PET-OMAD-S (machine-learned potential) gives Cd5SSeTe3 (R3m) a volume of 31.0 Å3/atom.

MACE-MPA-0 (machine-learned potential) gives Ta$_{2}$MoWC$_{2}$ (P3m1) a volume of 13.2 Å3/atom.

CHGNet 0.3.0 (machine-learned potential) predicts that InBi (P4/nmm) (remark: doubtful: it relaxed to a cell whose proportions differ from the given one's by over 8%) has a volume of 30.9 Å3/atom. Measurements on InBi (P4/nmm) find a volume of 29.88 Å³/atom (diffraction).

vdW-DF3-opt1 gives BaZnO$_{2}$ (Cmcm) a volume of 15.4 Å3/atom. In experiments on BaZnO2 (P3121), the volume is 17.00 Å³/atom (diffraction).

PBEsol+D3(BJ)-ATM+SOC gives ordered In$_{0.5}$Al$_{0.5}$Bi (P$\bar{4}$m2) a volume of 34.0 Å3/atom.

SevenNet-l3i5 (machine-learned potential) gives YGa$_{4}$AlN$_{6}$ (P3m1) a volume of 12.6 Å3/atom.

HSE06 gives Sr$_{3}$YO (Pm$\bar{3}$m) a volume of 32.7 Å3/atom.

HSE06+D3 predicts that HgAt2 (P42/nmc) has a volume of 44.4 Å3/atom.

Stillinger-Weber (force field) gives Cd$_{2}$HgZnSe$_{3}$S (Pmm2) a volume of 25.7 Å3/atom.

PET-OMat-S (machine-learned potential) predicts that TiTa$_{3}$Nb$_{2}$N$_{6}$ (R32) has a volume of 10.6 Å3/atom.

GFN1-xTB (tight binding) gives InGaAsP (R3m) a volume of 25.1 Å3/atom.

r²SCAN predicts that CuSbS (Pnma) has a volume of 22.5 Å3/atom.

HSE06 predicts that LaY$_{2}$Fe$_{3}$Si$_{6}$ (C2/m) has a volume of 16.6 Å3/atom.

PET-OMat-S (machine-learned potential) predicts that Mg$_{2}$ScAg (P4mm) has a volume of 21.2 Å3/atom.

LDA predicts that infinite-layer CaCuO$_{2}$ (+0.75% uniaxial strain parallel to [110]) has a volume of 11.1 Å3/atom.

TM gives ScPb (Cmcm) a volume of 24.7 Å3/atom.